First-principles data

With B3LYP, we obtain for luzonite-type In₀.₇₅Ga₀.₂₅As in #215 a calculated energy gap of 0.91 eV. Experiment gives In0.75Ga0.25As (alloy, F-43m) a band gap of 0.57 eV (12 K, band-to-band photoluminescence peak).